r²SCAN run on AgCrTiSe4 (space group Ima2, orthorhombic) finished: theoretical minimum direct energy gap = 0.22 eV
r²SCAN+rVV10 run on Tl2Hg3Se4 (space group Pbcn, orthorhombic) finished: magnetic moment = 0.0 μ_B/atom
r²SCAN run on Sc3Pt2AuIn3 (space group P-62m, hexagonal) finished: shear modulus G = 49 GPa, tensile modulus = 129 GPa
HSE06 run on GaP (space group I-43d, cubic) finished: cell volume per atom = 20 Å³/atom; vs experimental value: GaP (F-43m): volume = 20.24 Å³/atom (diffraction)
r²SCAN run on AgUF6 (space group P42/mcm, tetragonal) finished: site magnetic moment (max.) = 0.88 Bohr magnetons, magnetisation μ0M = 0.00 T, energetic preference for ferromagnetism over the lowest-lying alternative ordering = -3.1 meV per magnetic atom
r²SCAN run on MnNi6CuH2 (space group Fm-3m, cubic) finished: density = 8.53 g/cc, ΔE vs. competing phases = 44 meV atom⁻¹, cohesive energy of the solid = 4.01 eV per atom, DOS(EF) = 0.77 per eV per atom
r²SCAN run on Zr4NiPt (space group I422, tetragonal) finished: magnetic moment = 0.0 μ_B/atom
PBE run on Pb3IF5 (space group Pmn21, orthorhombic) finished: formation energy from the elements = -2.0 eV per atom
PET-OMat, quasi-harmonic to first order, on a structure that the potential relaxed and DFT didn't run on Th4Pa3Ru3 (space group P63mc, hexagonal) finished: axial thermal expansivity (1/c)(dc/dT) at room temperature from an ML potential = 7.1 ppm/K
r²SCAN run on NaZnN (space group P-6m2, hexagonal) finished: magnetic moment = 0.0 μ_B/atom
r²SCAN+rVV10 run on PbGa2O4 (space group Ama2, orthorhombic) finished: compression modulus = 76 GPa
r²SCAN run on NaMnGeF7 (space group Pnn2, orthorhombic) finished: cell volume per atom = 13 Å³/atom
PBE run on SrCu2SiSe4 (space group Ama2, orthorhombic) finished: theoretical minimum direct energy gap = 1.03 eV
r²SCAN run on FePdPt (space group Imm2, orthorhombic) finished: cell volume per atom = 14 Å³/atom
r²SCAN+rVV10 run on anti-Th3P4-type Nd4Sb3 finished: shear modulus G = 33 GPa, tensile modulus = 85 GPa
r²SCAN+rVV10 run on NaMnTe2 (space group Pc, monoclinic) finished: site magnetic moment (max.) = 4.20 Bohr magnetons, magnetisation μ0M = 0.00 T, abs(P(EF)) = 0.0 %